DFT results

Formula & Symmetry & lab value & Theory & E$_{f}$ [eV per atom] \\
\hline
Sc$_{4}$SbTeBr$_{4}$ & P2/m & - & DFT (r2SCAN) & -1.53 \\
ZnCr(BO$_{3}$)$_{2}$ & R$\bar{3}$ & - & r2SCAN+U & -2.26 \\
CuBe$_{3}$Al$_{2}$ & P6$_{3}$/mmc & - & DFT (r2SCAN) & -0.07 \\
SrC6F & P63/mmc & - & DFT (r2SCAN) & -0.81 \\
TiSnO$_{3}$ & R3m & - & r2SCAN+rVV10 & -2.51 \\
Sc$_{3}$S$_{4}$ & I4/mmm & - & DFT (r2SCAN) & -2.17 \\
Ta2SiTe4 & P21/c & - & r2SCAN+rVV10 & -0.45 \\
Cs2LuGaO4 & P1 & - & DFT (r2SCAN) & -2.42 \\
Pb4Sn2TaSbO13 & C2 & - & r2SCANh & -1.86 \\
SnV$_{6}$O$_{12}$ & R$\bar{3}$ & - & DFT (r2SCAN) & -2.48 \\
HgSi2O5 & P4/ncc & - & DFT (r2SCAN) & -2.29 \\
GeO$_{2}$ & Pn$\bar{3}$m & GeO2 (amorphous): formation enthalpy = -128.4 kcal/mol (298 K) & B3LYP & -1.35 \\
Na16In4GeTe12 & I23 & - & hybrid DFT (HSE06) & -0.85 \\
CaNiAl4Ge2 & R-3m & - & DFT (r2SCAN) & -0.47 \\
NaCaAt$_{3}$ & R3c & - & DFT (r2SCAN) & -1.43 \\
ZnHf2Zr3Ta2O16 & P-1 & - & DFT (r2SCAN) & -3.36 \\
ScRh$_{3}$Ga$_{2}$ & Cmmm & - & DFT (r2SCAN) & -0.91 \\
SrGd$_{2}$ThAs$_{4}$ & P2/c & - & r2SCAN+rVV10 & -1.66 \\
Li$_{5}$Cu$_{2}$Si$_{2}$ & P$\bar{3}$m1 & - & DFT (r2SCAN) & -0.21 \\
CsIr$_{5}$S$_{8}$ & C2/m & - & DFT (r2SCAN) & -0.55 \\
InGa$_{3}$N$_{4}$ & P6$_{3}$mc & - & DFT (r2SCAN) & -0.47 \\
Ca$_{2}$TeI$_{2}$ & Immm & - & HSE06+D3 & -1.73 \\
Sr$_{8}$Mg$_{2}$NiPt & Imm2 & - & DFT (r2SCAN) & -0.17 \\
MoFeO4 & #2 & MoFeO4 (phase not stated): formation enthalpy = -1075 kJ/mol (298 K) & r2SCAN+U & -1.86 \\
LiCuO & I4/mmm & formation enthalpy = -391.1 kJ/mol (powder, 298 K, HCl solution calorimetry at room temperature) & DFT (r2SCAN) & -1.30 \\
PbCdSiSe$_{4}$ & Fdd2 & - & r2SCAN+rVV10 & -0.62 \\
Mg$_{3}$Te$_{2}$Se & Cc & - & HSEsol & -1.14 \\
Pt$_{5}$HgZn$_{4}$ & P4/m & - & DFT (r2SCAN) & -0.48 \\
InSiAsO$_{6}$ & P4$_{2}$nm & - & hybrid DFT (HSE06) & -1.70 \\
Ag$_{3}$Ir$_{5}$S$_{9}$ & C2/m & - & hybrid DFT (HSE06) & -0.42 \\
SrNb2Si4O14 & Pc & - & DFT (r2SCAN) & -3.04 \\
LaCoTeO$_{6}$ & P312 & - & DFT (r2SCAN) & -2.02 \\